DFT results

| compound | space group | system | experiment | theory | remark | theoretical bandgap [eV] |
|---|---|---|---|---|---|---|
| In2S2Se | Immm | - | - | HSE06 | - | 1.1 |
| Al3NPAs | Imm2 | - | - | HSE06 | - | 1.2 |
| Pt2B | P6_3/mmc | - | - | HISS+SOC | - | 0.0 |
| ScGaN2 | R-3m | uniaxial strain ε = +1.6% along [11-20] | - | GW (G0W0 from HSE06) | - | 2.8 |
| AgCd2GaTe4 | I-42m | +0.5% (001) biaxial strain | - | DD-r²SCANH | - | 1.5 |
| LiZnInSe3 | P1 | - | - | HSE06 | - | 2.3 |
| Hg3ZnSTe3 | R3m | - | - | HSE06 | - | 0.5 |
| Sc3Te2Se | P-3m1 | - | - | sX-LDA | - | 0.0 |
| MgCl2 | I-42d | - | MgCl2 (R-3m): band gap 7.5 eV (estimated from Cl K X-ray emission and absorption spectra) | N12 | doubtful: it relaxed to a cell whose proportions differ from the given one's by over 8% | 5.9 |
| BaHBrCl | Pm | - | - | DD-r²SCANH | - | 7.9 |
| MgAl2O4 | Cmcm | +1% uniaxial strain along [001] | - | HSE06 | - | 7.0 |
| ScZrN | P-6m2 | +1.5% (11-20) biaxial strain | - | HSE06 | - | 0.0 |
| Nb | Im-3m | -1% biaxial strain in the (001) plane | unstrained Nb (Im-3m): band gap 0 eV (a metal, no gap) | HSE06 | - | 0.0 |
| SnSi7 | I-42m | -3% biaxial strain in the (001) plane, other dimensions held | - | LDA | - | 0.3 |
| Zn2Y6Ga3Si | I4mm | - | - | r2SCAN | - | 0.0 |
| MgYPt2 | Fm-3m | - | - | SCAN+rVV10 | - | 0.0 |
| CsMgBi | P4/nmm | - | - | DD-RSH-CAM | - | 1.2 |
| Ag2CdSnTe4 | I-42m | - | - | PBEsol | - | 0.0 |
| GaAs | C2/m | - | GaAs (phase not stated): band gap 1.43 eV (near room temperature) | LAK | - | 0.8 |
| BaZnOTe | P6_3mc | - | - | PBEsol+U | - | 2.0 |
| Cd2I3Cl3 | C2 | +3% (001) biaxial strain | - | r2SCAN | - | 2.6 |
| LaIn2BiTe3S | Pm | - | - | r2SCAN | - | 0.5 |
| ScVO4 | P2/c | uniaxial strain ε = -2.4% along [010] | unstrained ScVO4 (I41/amd): optical gap 3.49 eV (77 K, lowest band of the luminescence excitation spectrum) | r²SCANh | - | 3.0 |
| α-Sn | - | uniaxial strain ε = +0.8% along [001] | unstrained Sn (Fd-3m): band gap 0 eV (at an unstated temperature) | HSE03 | - | 0.0 |